Simulation summary

ScAgTe2 (P3m1) was studied in DFT-HSE06, where its computed smallest valence-to-conduction band gap at the same k-point equals 1.840 eV. AgCo7 (P4/mmm) was studied in vdW-DF-cx (remark: doubtful: it includes the strain energy of another functional's geometry), where its enthalpy of formation equals 0.16 eV atom⁻¹. PbC2O4 (lead oxalate) (C2/c) was studied in rev-vdW-DF2 (remark: doubtful: it includes the strain energy of another functional's geometry), where its enthalpy of formation equals -1.33 eV atom⁻¹. In experiments on PbC2O4 (P-1), the formation enthalpy is -851.4 kJ/mol (298 K). Within DFT-r2SCAN, Pb4MgS5 (R-3m) (under an applied pressure of 1 GPa) is found to have an atomic volume of 24.4 Å³/atom. Na2NiZnO4 (P2/m) (-2.4% [100] uniaxial strain) was studied in DFT-r2SCAN, where its maximum distance from Ni to its first-shell neighbors equals 1.929 Å and its mean transverse normal strain equals 0.606 %. H4FeO2Br2 (C2/m) was studied in SevenNet-0 (machine-learned potential) (remark: doubtful: it relaxed to a cell whose proportions differ from the given one's by over 8%), where its atomic volume equals 15.7 Å³/atom. Within DFT-PBEsol, Nb2PtAu (P4/mmm) (on the lattice of Nb2PtNi) (remark: doubtful) is found to have an average DOS within approximately ±0.2 eV of the Fermi level of 0.603 states/eV per atom and an average v_F of 5.033 10⁵ m/s. AgTi4 (I4/mmm) was studied in DFT-r2SCAN, where its mass per unit volume equals 5.784 g/cm³, its mean nearest-neighbour distance equals 2.851 Å, its lattice parameter a equals 2.911 Å, its lattice parameter c equals 20.29 Å and its mean Ti-site bond distance (CN = 12) equals 2.893 Å. ZrSiC2 (P63mc) was studied in AM05, where its computed smallest valence-to-conduction band gap at the same k-point equals 0.680 eV. Cd2VO4 (C2/m) was studied in DFT-r2SCAN, where its atomic volume equals 13.2 Å³/atom. Within DFT-PBEsol, LaCuS2 (P3m1) (under an applied pressure of 2 GPa) is found to have an atomic volume of 21.2 Å³/atom. As measured, LaCuS2 (P21/c) at ambient pressure has a volume of 20.70 Å³/atom (diffraction). Al5As4Sb (I-4m2) was studied in HSEsol, where its computed smallest valence-to-conduction band gap at the same k-point equals 1.764 eV.